Computed values

DFT (r2SCAN) run on zircon-type ZrSiO4, +4.5% biaxial strain parallel to (110) (remark: without LO-TO splitting) finished: ω_max(Γ) = 943 1/cm; vs experiment: unstrained ZrSiO4 (zircon, tetragonal, I41/amd): highest zone-centre phonon 1008 cm⁻¹ (Raman spectroscopy)
hybrid DFT (HSE06) run on Ga3NP2 (space group Imm2, no. 44), with the lattice vectors of Al3NP2 finished: theoretical smallest direct gap = 1.306 eV
PBEsol+DMFT run on TiFeO3 (space group R3c) finished: highest long-lived on-site d-electron moment in the paramagnetic (PM) phase = 3.779 Bohr magnetons, maximum instantaneous local moment of a d shell = 3.816 Bohr magnetons
DFT (r2SCAN) run on MoCr2Al (space group Fm-3m, no. 225) (remark: doubtful; without LO-TO splitting) finished: ω_max(Γ) = 354 1/cm
PBEsol+DMFT run on V4RhAu3 (space group I4/mmm, no. 139) finished: highest long-lived on-site d-electron moment in the paramagnetic (PM) phase = 0.613 Bohr magnetons, maximum instantaneous local moment of a d shell = 2.060 Bohr magnetons, m*/m_band = 1.591
SCAN run on B6N5Sb (space group Pmm2, no. 25) finished: N(E) within ~0.4 eV of EF = 0.103 states/eV per atom
DFT (r2SCAN) run on LiLuAg2P2 (space group P-3m1, no. 164), with the lattice vectors of LiLaAg2P2 finished: theoretical smallest direct gap = 0.581 eV
optB88-vdW run on NbAg2Au2 (space group Cm, no. 8) (remark: doubtful: it includes the strain energy of another functional's geometry) finished: ΔH_mix relative to NbAu4 (I4/m) and NbAg4 (I4/m) = -55.69 meV/atom
PET-OMAD-S (machine-learned potential) run on Pb6SSe5 (space group C2/m, no. 12) finished: Voigt–Reuss–Hill shear modulus = 22.52 GPa, Hill Young's modulus EH = 58.43 GPa, VRH Poisson's ratio = 0.297, longitudinal wave speed cL in a polycrystal = 3.075 km/s, S-wave velocity of the polycrystalline material = 1.651 km/s, Debye characteristic temperature from elastic data = 180.8 K
DFT (r2SCAN) run on BaMgS2 (space group Pnma) finished: length of lattice vector a = 7.246 angstrom, b = 4.139 angstrom, c lattice constant = 14.09 angstrom, ρ = 3.549 g/cc, average nearest-neighbor distance ⟨dNN⟩ = 2.627 angstrom
DFT (r2SCAN) run on rock-salt gallium telluride, +0.75% biaxial strain parallel to (001) (remark: without LO-TO splitting) finished: ω_max(Γ) = 84 1/cm; vs experiment: unstrained GaTe (monoclinic layered, C2/m): highest zone-centre phonon 283 cm⁻¹ (single crystal, 300 K, micro-Raman)
DFT-PBEsol run on LaPtSb (space group F-43m, no. 216) finished: lowest zone-center optical phonon frequency (negative if imaginary) = 92.33 1/cm, lattice thermal conductivity (κxx + κyy + κzz)/3 at room temperature = 1.274 W/m·K, directionally averaged lattice thermal conductivity at room temperature without isotope scattering = 1.275 W/m·K
DFT (r2SCAN) run on La2YFeRu2Si6 (space group C2, no. 5) finished: E_form = -0.69 eV atom⁻¹
DFT-PBEsol run on Sc2YAlO6 (space group R-3) finished: K0 = 157 GPa
DFT-PBEsol run on monoclinic wolframite-type copper tungstate (space group P2/c, no. 13) (remark: not the ground state) finished: magnetic moment = 0.17 μB per atom
r²SCAN+D3(BJ) run on Mg6ZnAl (space group Pm-3, no. 200) finished: volume per atom = 19.9 Å3/atom
DFT (LDA) run on NaHf2N3 (space group P-3m1, no. 164) finished: theoretical smallest direct gap = 2.563 eV
PET-OMat-S (machine-learned potential) run on BeHgZnSe3 (space group Imm2) finished: Voigt–Reuss–Hill shear modulus = 23.36 GPa, Hill Young's modulus EH = 61.48 GPa, VRH Poisson's ratio = 0.316, longitudinal wave speed cL in a polycrystal = 3.792 km/s, S-wave velocity of the polycrystalline material = 1.967 km/s, Debye characteristic temperature from elastic data = 229.0 K
DFT (r2SCAN) run on ordered Mg0.75Zn0.25O (space group Pmmm, no. 47), P = 12 GPa finished: theoretical Eg = 4.16 eV
DFT-PBEsol run on ZnLaSn (space group P4/nmm, no. 129) finished: K0 = 64 GPa
MACE-MPA-0 (machine-learned potential) run on HfTiMoAu (space group P4mm) finished: E_form = -0.35 eV atom⁻¹
DFT-PBEsol run on Pb4CdSTe4 (space group R-3m, no. 166) (remark: without LO-TO splitting) finished: ω_max(Γ) = 186 1/cm
hybrid DFT (HSE06) run on BaSr2Y (space group P4/mmm, no. 123) finished: lowest zone-center optical phonon frequency (negative if imaginary) = 50.77 1/cm
DFT-PBEsol run on Mg2Cu3S4Te (space group R3m), +3% uniaxial strain along [0001] finished: volume per atom = 20.7 Å3/atom